r2SCAN run on RuBe2 in P-62m, hexagonal finished: ΔE_f = -0.43 eV/atom
HSE06+D3 run on ottemannite tin sesquisulfide finished: calculated band gap E_g = 1.02 eV; vs expt.: band gap = 1.09 eV
an optimally tuned hybrid with spin-orbit coupling run on La2BeO4 in P21/c, monoclinic finished: calculated band gap E_g = 6.16 eV
Boltzmann equation in r²SCAN run on Fr2HfCl6 in Fm-3m, cubic, temperature: 300 finished: average phonon linewidth-to-frequency ratio at 300 K from the Boltzmann transport equation with r2SCAN = 9.1 %
r²SCAN+rVV10 with independent particles and HSE06's gap, where absorption reaches 1 per μm run on NaSbSe2 in C2/c, monoclinic (remark: by direct transitions alone, 0.32 eV above the indirect gap) finished: optical absorption edge taken at α = 1 μm⁻¹ = 1.15 eV
an independent-particle absorption spectrum (r²SCAN, shifted to HSE06's gap) run on LiMgN in R-3m, gap: HSE06, wavelength: 589, thickness: 500 finished: calculated offset of the absorption edge above E_g = 0.95 eV, difference in optical absorption threshold between polarizations = 0.02 eV, α at λ = 589 nm = 0.36 per μm, theoretical maximum solar cell efficiency for a film 500 nm thick = 10.2 %
r2SCAN run on LiNbO3-type magnesium metastannate finished: m_h* along the heaviest direction = 3.05 m_0, energy separation to the next band at the valence band maximum = 0.20 eV, minimum direct CB1–CB2 splitting near the CBM = 3.85 eV, minimum splitting between the top two valence bands near the VBM = 0.00 eV
r²SCAN+rVV10 run on SiCl4 in I41/amd finished: ΔE_f = -1.49 eV/atom
at 0 K, LDA run on KLiSeO3 in Cc, monoclinic finished: largest linear electro-optic coefficient at constant strain = 3.27 pm/V, highest clamped EO figure of merit n³r = 14.3 pm/V, highest ratio of constant-strain n³r to relative permittivity along the field = 2.21 pm/V
HSE06 run on GaSe (gallium selenide) in P-6m2, hexagonal finished: calculated smallest direct gap = 1.86 eV; vs expt.: smallest direct gap = 2.02 eV (2H epsilon layered hexagonal, 300 K, optical absorption)
r²SCAN+rVV10 run on RbAlO2 (rubidium aluminate) in I-42d, tetragonal finished: calculated band gap E_g = 4.77 eV
r²SCAN+D4 run on Sb2AsS2 in C2/m finished: total magnetic moment per atom = 0.00 μ_B/atom
r2SCAN run on YP2O6F in I-42d, tetragonal finished: ρ = 2.84 g/cc, E_coh = 5.85 eV/atom
HSE06 run on NaAg3Te4 in Pnma, orthorhombic finished: calculated band gap E_g = 0.99 eV
r2SCAN run on SrPd2Si2 in P4/nmm, tetragonal finished: solar absorptance of a flat surface = 31 %, plasmonic quality factor −ε_1/ε_2 at 633 nm = 1.22, reflectivity R(λ = 633 nm) = 73 %, daylight transmittance at a film thickness of 10 nm = 43 %, difference in %R between polarizations (λ = 633 nm) = 3 points, imaginary part of the interband dielectric function averaged over 800–2500 nm = 37.4
r2SCAN run on PmTaO4 in P2/c, monoclinic finished: ΔE_f = -3.52 eV/atom